According to PBEsol, ZnPbSeTe in R3m has a volume of 25 Å³ per atom. At the PET-OMat-S (machine-learned potential) level, TiSiC2 in P3m1 ((0001) plane strained biaxially by +1%) shows a volume of 12 Å³ per atom. According to PBE, NbHfSr2O6 in P4/mmm (+1.5% uniaxial strain parallel to [001]) has a volume of 14 Å³ per atom. According to PBEsol, CuBiF4 in Cmmm (at 12 GPa) has a volume of 13 Å³ per atom. According to PET-OMat-S (machine-learned potential), Nb3AsP2 in Imm2 (+2% uniaxial strain along [100]) has a volume of 17 Å³ per atom. At the PBE level, Ta2NbSi6 in C222 (+1% biaxial strain in the (001) plane) shows a volume of 15 Å³ per atom. According to PBE, MoWCrO9 in P2/m has a volume of 15 Å³ per atom. According to PET-MAD-S 1.6 (machine-learned potential), Hg4CsAs3 in P4/mmm has a volume of 29 Å³ per atom. At the rev-vdW-DF2 level, AuO2 (gold dioxide) in Fmmm shows a volume of 17 Å³ per atom. At the PBE level, Mn2STe in P3m1 (at 1.5 GPa) shows a volume of 26 Å³ per atom. According to LDA, Pb3Zn3TeS2Se3 in P31m has a volume of 28 Å³ per atom. According to PBEsol, nitratine (NaNO3) in R-3c (+2.4% biaxial strain in the (0001) plane) has a volume of 13 Å³ per atom. When unstrained NaNO3 (R-3c) is measured, the volume is 12.28 Å³/atom (diffraction). At the PBE level, BiCuMgBr in P4/mmm shows a volume of 25 Å³ per atom. At the r2SCAN level, Ti3Ni4 in R-3 shows a volume of 13 Å³ per atom. In experiments on it, the volume is 13.23 Å³/atom (diffraction). According to LDA, zinc-blende Si0.5Ge0.5 has a volume of 21 Å³ per atom. According to MACE-MPA-0+D3(BJ) (machine-learned potential), CdZn2Ga2O6 in R3m has a volume of 12 Å³ per atom. At the TPSS level, B2 TiNi in Pm-3m shows a volume of 13 Å³ per atom. In experiments on TiNi (P21/m), the volume is 13.68 Å³/atom (diffraction). At the PBE level, MoSiC2 in P6_3mc shows a volume of 12 Å³ per atom. At the WC level, B2 ScRu in Pm-3m shows a volume of 16 Å³ per atom. In the lab, it shows a volume of 16.43 Å³/atom (diffraction). At the PET-OMat-S+D3(BJ) (machine-learned potential) level, Si2GeN4 in P2_1/m shows a volume of 11 Å³ per atom. According to PBE, La2NiLiSb4 in P-4m2 has a volume of 25 Å³ per atom. At the MACE-MPA-0 (machine-learned potential) level, PbSi4C4Sn in Imm2 shows a volume of 14 Å³ per atom. At the optB86b-vdW level, Bh PtCo shows a volume of 13 Å³ per atom. Experiment gives PtCo (P4/mmm) a volume of 13.34 Å³/atom (diffraction). According to rVV10, MgGe2PbO5 in P3m1 (at 2 GPa) has a volume of 14 Å³ per atom.